| Compound | Space group | System | observed | Method | Remark | Result |
|---|---|---|---|---|---|---|
| CoI3 | C2/m | sheet, 1 layer | - | DFT-LDA | - | mean electron mass 5.99 electron masses |
| orthorhombic V2O5(100) slab | Pmmn | slab thickness = 5.3 Å | bulk V2O5 (Pmmn): smallest direct gap = 2.3 eV (powder, diffuse reflectance) | r2SCAN+D3(BJ) | - | theoretical smallest direct gap 2.790 eV |
| SnHgTlKTe4 | I222 | - | - | DFT (r2SCAN) | - | density 6.479 g/cm³; mean distance to the nearest neighbour 3.013 Å; lattice constant a 7.360 Å; lattice constant b 8.593 Å; lattice constant c 8.698 Å; mean distance from Tl to its 10 nearest neighbours 3.678 Å |
| FeAuSb4 | P21/c | (001) surface, 12.9 Å film | - | DFT (PBEsol) | - | mean distance to the nearest neighbour 2.531 Å; distance between the film's outermost nuclei 10.59 Å; shortest distance between two atoms 2.400 Å |
| GaNi4Pt4 | - | film with its surfaces parallel to the (100) planes, ~8 Å thick, indexed on the ordered crystal's axes, outermost Ni replaced by Au | - | PBEsol+DMFT | - | largest lasting moment of a d shell in the paramagnet 0.312 μB; largest instantaneous moment of a d shell 1.038 μB; mass enhancement of the quasiparticles 1.491 |
| AlCu3Co2Ni6 | Immm | - | - | DFT (PBEsol) | - | volume 11 Å³ per atom |
| Mg2CdZn2Te5 | I-4m2 | (100) surface, 6.7 Å film | - | hybrid DFT (HSE06) | - | electron affinity 3.3 eV |
| InNiO3 | Pnma | (001) surface, 10.2 Å film | - | PBEsol+DMFT | - | theoretical band gap 0.0 eV |
| Rh2Pt3 | I4/mmm | - | - | DFT (PBEsol) | - | lowest optical phonon at the zone centre (negative if imaginary) 75.51 cm⁻¹ |
| Ti2Ge | I4/mcm | - | - | hybrid DFT (HSE06) | doubtful: it includes the strain energy of another functional's geometry | energy of formation -0.6 eV per atom |
| InAl3N2P2 | P3m1 | (11-20) surface, 7.0 Å film | - | hybrid DFT (HSE06) | doubtful: it includes the strain energy of another functional's geometry | surface energy 0.1 J/m² |
| MoCr | Pm-3m | - | - | HSE12s | - | theoretical band gap 0.0 eV |
| ordered GeS0.375Se0.125Te0.5 | P1 | neutral F interstitial defect, relative to the pure elements, supercell of 32 atoms | - | rev-vdW-DF2 | doubtful: it includes the strain energy of another functional's geometry | defect formation energy -2.1 eV |
| WMnGa2O8 | Cmmm | - | - | DFT (PBEsol) | - | lowest optical phonon at the zone centre (negative if imaginary) 26.08 cm⁻¹ |
| Li2Ba2SbBi | P-6m2 | (11-20) surface, 7.4 Å film | - | DFT-LDA | - | electron affinity 3.4 eV |
| Bi2Sr5O2 | P4/mmm | - | - | optB88-vdW | - | theoretical widest gap near the Fermi level 0.651 eV; theoretical gap between filled and empty levels 0.651 eV |